Calculated properties

| formula | symmetry | case | method | result | measured |
|---|---|---|---|---|---|
| D022 hafnium trialuminide | I4/mmm, No. 139 | - | DFT (PBE) | density of electronic states g(E) within roughly 0.2 eV on either side of the Fermi level 0.319 states/eV per atom; Fermi-surface average of vF 6.497 10⁵ m/s; intraband plasma frequency ωp (isotropic average) 4.813 eV; Drude plasma frequency for light polarized in the basal plane 4.916 eV; Drude plasma frequency for light polarized along c 4.601 eV; product of resistivity and electron mean free path, averaged over directions 15.38 10⁻¹⁶ Ω m² | - |
| FeB-type TiSi | Pnma | -1.5% biaxial strain in the (010) plane | DFT (PBEsol) | density of electronic states g(E) within roughly 0.2 eV on either side of the Fermi level 0.271 states/eV per atom; ΔE vs. the undeformed cell 6.543 meV/atom; average in-plane normal stress (+ tensile, − compressive) -4.779 GPa | - |
| YSbTe₄ | P6̄m2, No. 187 | pressure: 4.5 GPa | rev-vdW-DF2 | density of electronic states g(E) within roughly 0.2 eV on either side of the Fermi level 0.611 states/eV per atom | - |
| γ-Nb₄N₃ | - | (001) plane strained biaxially by +1% | DFT (PBEsol) | density of electronic states g(E) within roughly 0.2 eV on either side of the Fermi level 0.404 states/eV per atom; ΔE vs. the undeformed cell 4.916 meV/atom; average in-plane normal stress (+ tensile, − compressive) 6.833 GPa | - |
| MnNiPI | P3m1 | on the lattice of MnZnPI | DFT (PBE) | density of electronic states g(E) within roughly 0.2 eV on either side of the Fermi level 0.652 states/eV per atom; Fermi-surface average of vF 2.842 10⁵ m/s; DOS spin polarization near EF 9.22 %; largest atomic spin magnetic moment 4.008 μB | - |
| NbCrN₂ | P3m1, No. 156 | - | DFT (PBE) | density of electronic states g(E) within roughly 0.2 eV on either side of the Fermi level 0.527 states/eV per atom; Fermi-surface average of vF 3.372 10⁵ m/s; DOS spin polarization near EF -4.57 %; intraband plasma frequency ωp (isotropic average) 4.019 eV; Drude plasma frequency for light polarized in the basal plane 3.809 eV; Drude plasma frequency for light polarized along c 4.409 eV | - |
| CuAlO2 | P4/mmm | - | DFT (r2SCAN) | density of electronic states g(E) within roughly 0.2 eV on either side of the Fermi level 0.189 states/eV per atom; Fermi-surface average of vF 1.775 10⁵ m/s | - |
| B2 LuAu | Pm3̄m, No. 221 | (111) plane strained biaxially by -2% | DFT-LDA | density of electronic states g(E) within roughly 0.2 eV on either side of the Fermi level 0.488 states/eV per atom; Fermi-surface average of vF 7.055 10⁵ m/s | - |
| tantalum diselenide (TaSe₂) | - | free-standing 2D crystal | PW91 | density of electronic states g(E) within roughly 0.2 eV on either side of the Fermi level 0.597 states/eV per atom | - |
| AgPbSn | Fmmm, No. 69 | - | DFT (r2SCAN) | density of electronic states g(E) within roughly 0.2 eV on either side of the Fermi level 0.383 states/eV per atom | - |
| AuIn₄ | Ccce, No. 68 | [001], [010] shear strain component = +1.5% | DFT (PBEsol) | density of electronic states g(E) within roughly 0.2 eV on either side of the Fermi level 0.379 states/eV per atom; ΔE vs. the undeformed cell 0.120 meV/atom; shearing stress (τ) 0.098 GPa | - |
| YGaTe₂H₂ | Pmm2, No. 25 | - | DFT (PBE) | density of electronic states g(E) within roughly 0.2 eV on either side of the Fermi level 0.196 states/eV per atom | - |
| PbNbO₃ | Pm3̄m, No. 221 | with the lattice vectors of CaNbO₃ | DFT (r2SCAN) | density of electronic states g(E) within roughly 0.2 eV on either side of the Fermi level 0.348 states/eV per atom | - |
| perovskite KCoF3 | Pm-3m | - | DFT (PBE) | density of electronic states g(E) within roughly 0.2 eV on either side of the Fermi level 0.922 states/eV per atom; DOS spin polarization near EF -99.91 %; largest atomic spin magnetic moment 2.656 μB | ordered moment 3.33 μB (powder, for Co, neutron diffraction) |
| RuNi₂Si₆ | P3̄m1, No. 164 | - | DFT (r2SCAN) | density of electronic states g(E) within roughly 0.2 eV on either side of the Fermi level 0.239 states/eV per atom | - |
| GeNbO₄ | R3̄m, No. 166 | - | SCAN | density of electronic states g(E) within roughly 0.2 eV on either side of the Fermi level 0.264 states/eV per atom | - |